Formula, Space group, Case, Theory, Result, experiment
Al5As4Bi, I-4, -, GW (G₀W₀@r²SCAN), calculated lowest direct bandgap 2.336 eV, -
CO2 (carbon dioxide), Pa-3, at 3 GPa, r²SCAN+D3(BJ), V/N 12 Å3/atom, "CO2 (Pa-3) at ambient pressure: volume = 14.82 Å³/atom (150 K, diffraction)"
C4Br2F6Te, C2/c, -, HSE06+D3(BJ), heat of formation -0.8 eV per atom, -
MgNi5Sn, P4/mmm, -, HSEsol, V/N 13 Å3/atom, -